Computed values

The (001) facet of trirutile-type Li₂TiF₆ (4.5 Å film) was studied in DFT (LDA), where its ionization energy equals 8.41 eV.
Within DFT (PBEsol), the (11-20) surface of L11 NiCu in R-3m (7.4 Å film) is found to have a density of states within about 0.2 eV of the Fermi level of 0.998 states/eV per atom.
The (110) facet of osbornite (TiN) (8.9 Å film) was studied in DFT (LDA) (remark: doubtful: it includes the strain energy of another functional's geometry), where its surface energy equals 3.18 J/m2.
A 2D sheet of ZrSnS₄ in P2/m (2 layers) was studied in DFT (LDA) (remark: doubtful), where its work function equals 6.65 eV.
The (101̄0) facet of ordered W₀.₅Mo₀.₅C in P3̄m1 (7.6 Å film) was studied in DFT (PBEsol), where its calculated band gap equals 0.00 eV. In experiments on bulk W0.5Mo0.5C (hexagonal, P-6m2), the band gap is 0 eV (a metal, no gap).
Within DFT (PBE), the (001) surface of β-FeB in Pnma (4.0 Å film) is found to have a net moment of 1.01 μB/atom.
A neutral Al antisite on the Co site in CoAl in R3̄m (32-atom cell) was studied in DFT (PBEsol), where its density of states within about 0.4 eV of the Fermi level equals 0.857 states/eV per atom, its spin polarisation near the Fermi level equals -21.90 % and its largest spin moment on one atom equals 0.634 μB.
Cu₂AlBSe₄ in I4̄ was studied in PBE+D3(BJ) (remark: doubtful: it includes the strain energy of another functional's geometry), where its energy of formation equals -0.31 eV/atom.
ordered Ga₀.₅Al₀.₅BN₂ in Cm was studied in DFT (PBE), where its mean electron mass equals 0.73 m_e.
The (110) facet of Mo in Im3̄m (19.8 Å film) was studied in DFT (PBE), where its work function equals 4.25 eV. In the lab, it shows a work function of 4.95 eV ((110) face).
Sn substituting for In in In2Al2S5O in C2 (25% Sn) was studied in DFT (PBEsol), where its lattice constant a equals 10.76 Å, its lattice constant b equals 6.179 Å, its lattice constant c equals 6.413 Å, its mean distance from the doped site to its 6 nearest neighbours equals 2.626 Å and its change in volume per atom equals 1.358 %.
Within DFT (r2SCAN), the (110) facet of IrO₂ in Pa3̄ (3.4 Å film) is found to have an electron affinity of 5.02 eV.
Within DFT (PBE), Cl substituting for O (site 3 of 4) in MgZnW2O8 in P2 (1 in 16) is found to have a lattice constant a of 4.816 Å, a lattice constant b of 5.831 Å, a lattice constant c of 5.147 Å, a mean distance from the doped site to its nearest neighbour of 2.372 Å and a change in volume per atom of 5.798 %.
Rb replacing K in rock-salt KCl (1 in 16) was studied in HSE06@PBE, where its calculated widest gap near the Fermi level equals 6.566 eV and its calculated gap between filled and empty levels equals 6.566 eV. Measurements on undoped KCl (rocksalt, Fm-3m) find a band gap of 8.6 eV (80 K, direct, Γ15(3/2)-Γ1 interband threshold, optical absorption).
Within DFT (PBEsol), the (001) surface of Co2Pd in Immm (4.0 Å film) is found to have a work function of 4.30 eV.
The (11-20) surface of In2PSb in R3m (4.4 Å film) was studied in DFT (PBE), where its electron affinity equals 3.37 eV.
The (001) facet of Hf₂TiC₃ in Immm (19.1 Å film) was studied in DFT (PBE) (remark: doubtful: it includes the strain energy of another functional's geometry), where its surface energy equals 3.52 J/m2.
Within HSE06@PBE, the (010) facet of In₂AlPAs₂ in Imm2 (18.7 Å film) is found to have an ionization energy of 5.29 eV.
L10 NiPd was studied in PET-OMat-S (machine-learned potential), where its volume equals 13.2 Å³/atom.
Within DFT (r2SCAN), the (112̄0) facet of ordered AlP₀.₅As₀.₅ in R3m (3.9 Å film) is found to have an electron affinity of 3.62 eV.
Within DFT (LDA), Cr₂SbBr₂I in Pmm2 is found to have a net moment of 1.10 μB/atom.
Within DFT (PBEsol), Zn4Te2SeS in P-42m is found to have a bulk modulus of 59 GPa.
A 2D sheet of SnBiSbS₄ in R3m (2 layers) was studied in rev-vdW-DF2, where its cleavage energy equals 0.32 J/m2.
The (11-20) surface of 3R-CaSi2 in R-3m (9.5 Å film) was studied in DFT (r2SCAN), where its surface energy equals 1.18 J/m2.